crystal	symmetry	system	theory	remark	result	observed
Pb3GeSn2	Imm2	-	PBE+D3(BJ)	-	N(E) within ~0.2 eV of EF 0.187 states/eV per atom	-
Hf2TiC3	I4/mmm	(110) facet, film 11.3 angstroms in thickness	PBEsol	-	N(E) within ~0.2 eV of EF 0.153 states/eV per atom	-
VReSi4	C2/m	(100) facet, film 11.6 angstroms in thickness	PBE	-	N(E) within ~0.2 eV of EF 0.559 states/eV per atom	-
rock-salt hafnium(IV) carbide	-	(110) facet, film 9.7 angstroms in thickness	LDA	-	surface energy σ 4.09 J m-2	HfC (phase not stated): mean surface energy = 2.13 J/m² (1723 K, multiphase equilibrium)
sphalerite zinc telluride	-	(110) facet, film 10.9 angstroms in thickness	bond-order (force field)	-	surface energy σ 0.74 J m-2	surface energy = 0.56 J/m² ((110) face, fracture energy, fracture experiments)
tetragonal scheelite BiVO4	I41/a	(001) surface, 11.6 Å film	LDA+U	-	surface energy σ 0.73 J m-2	-
GeSn3Si2N8	Pm	-	PET-OMat-S (machine-learned potential)	-	heat of formation -0.19 eV/atom	-
rock-salt yttrium monoantimonide	-	(110) facet, film 13.0 angstroms in thickness	optB88-vdW	-	N(E) within ~0.2 eV of EF 0.255 states/eV per atom	-
TaNbC	P3m1	C-site P, 1-in-9 replacement	PBEsol	-	N(E) within ~0.4 eV of EF 0.409 states/eV per atom	-
BiSbTe2Se	-	sheet	revPBE+D3(BJ)	-	VBM depth below vacuum 5.27 eV	-
In4Si3GeO14	R-3m	-	PBE+D3(BJ)	doubtful: it includes the strain energy of another functional's geometry	E_mix (ref. In2Ge2O7 and In2Si2O7, both Fd-3m) -2.805 meV per atom	-
dihafnium sulfide	P63/mmc	-	PBEsol	-	mean atomic volume 18.9 A^3/atom	-
GeSb2S2Te2	R3m	sheet, 2 layers	HSEsol	doubtful: the step to a band edge, which was taken from another method's bands, may not hold here	VBM depth below vacuum 4.38 eV	-
PbSb2O6	P-31m	-	SevenNet-0 (machine-learned potential)	-	mean atomic volume 15.3 A^3/atom	volume = 14.54 Å³/atom (diffraction)
strontium dichloride	Pnnm	(010) facet, film 13.3 angstroms in thickness	HSE06@PBE	-	calculated smallest valence-to-conduction band gap at the same k-point 6.450 eV	bulk SrCl2 (Fm-3m): band gap = 7.5 eV (Cl K and L2)
CaMgF4	I41md	Ca-site Au, 1-in-4 replacement	r2SCAN	-	total spin magnetic moment of the cell 1 Bohr magnetons; largest single-site spin moment (m_max) 0.678 Bohr magnetons	-
K4ZnP2	R-3m	P-site Se, 1-in-8 replacement	PBEsol	doubtful: the moment doesn't fit the electron count, so bands are partly filled on this k-mesh	total spin magnetic moment of the cell 0.750 Bohr magnetons; largest single-site spin moment (m_max) 0.027 Bohr magnetons	-
scandium sesquitelluride	R-3m	sheet, layer number N = 1	LDA	-	electron affinity (EA) 5.04 eV	-
6R-calcium disilicide	R-3m	Si-site As (site 2 of 2), 1-in-16 replacement	r2SCAN+D3(BJ)	-	N(E) within ~0.4 eV of EF 0.238 states/eV per atom	-
silver subfluoride (Ag2F)	-	Ag-site Cd, 1-in-18 replacement	r2SCAN	-	lattice parameter a 3.008 angstrom; lattice constant c 5.735 angstrom; ⟨dNN⟩ (dopant site, 3-fold coordination) 2.306 angstrom; change in average atomic volume 1.097 %	-
RbNa3Li4O4	Pm	-	SevenNet-0 (machine-learned potential)	-	GH 17.31 GPa; E_Hill 42.06 GPa; maximum zone-centre phonon frequency ω_max of the modelled cell 787.0 cm⁻¹; isotropic Poisson ratio (VRH) 0.215; longitudinal wave speed cL in a polycrystal 4.372 km s⁻¹; transverse sound velocity vt of the polycrystalline aggregate 2.635 km s⁻¹	-
ThAl4C4	I4/m	neutral Al vacancy defect, 27-site supercell	r2SCAN	-	N(E) within ~0.4 eV of EF 0.384 states/eV per atom	-
A15 Nb3Al	Pm-3n	-	MACE-MPA-0 (machine-learned potential)	-	heat of formation -0.21 eV/atom	formation enthalpy = -77 kJ/mol (powder, 298 K, Knudsen effusion vapour pressure)
α-gallium germanium telluride	-	sheet, layer number N = 1	HSE06	-	calculated smallest valence-to-conduction band gap at the same k-point 1.659 eV	-